Computed values

At the DFT-r2SCAN level, AgPdO2 (space group P2/m) shows a calculated direct band gap of 0.78 eV. At the DFT-r2SCAN level, the (131) facet of Ti5WC6 (space group C2/m) shows an E_surf of 1.61 J/m². According to r2SCAN+rVV10, BaThN2 (space group R-3m) has a magnetic moment per atom of 0.00 Bohr magnetons per atom. According to DFT-r2SCAN, the (11-1) facet of ThTa2O7 (space group C2/m) has an E_surf of 0.99 J/m². According to DFT-r2SCAN, InTi7N8 (space group Fm-3m) has an incompressibility of 277 GPa. According to optB86b-vdW, Sn2SeS (space group Pmc21) has a crystallographic density Dx of 5.60 g/cm³ and an energy above the lowest-energy combination of other phases of 3 meV atom⁻¹. According to DFT-r2SCAN, the (221) surface of ScB4 (space group P4/mbm) has an E_surf of 1.67 J/m². According to DFT-r2SCAN, the (100) facet of half-Heusler YPdBi (remark: on (100), S next to Pd and Y, H to Pd) has a dissociation barrier of adsorbed H2S (r2SCAN) of 0.09 eV and a dissociative chemisorption energy of H2S with fragments on neighbouring sites at the r²SCAN level of -1.10 eV. According to DFT-r2SCAN, the (0001) facet of LaY2Pt9 (space group R-3m) has a H2 adsorption energy ΔE_ads in the molecular state from r2SCAN of -0.28 eV. According to DFT-r2SCAN, the neutral point defect V_N in β-NaFeO2-type MgSiN2 (N-rich) has an E_f of 5.76 eV. According to an estimate of Ce³⁺'s light (PBEsol ΔSCF and a learned potential's force constants), SrAl2Se4 (space group Cccm) has a predicted Stokes shift ΔS of the Ce³⁺ activator of 0.16 eV and an estimated PL linewidth of each Ce(III) doublet component at T = 300 K of 156 meV. At the DFT-r2SCAN level, the (110) facet of GdCdIn2 (space group Cmcm) (remark: on (110), next to Cd and Gd) shows a dissociation barrier of adsorbed H2 (r2SCAN) of 0.66 eV, an energy barrier for dissociating gaseous H2 on the surface (r²SCAN) of 0.606 eV and a r2SCAN transition-state energy for H2 dissociation of 0.61 eV.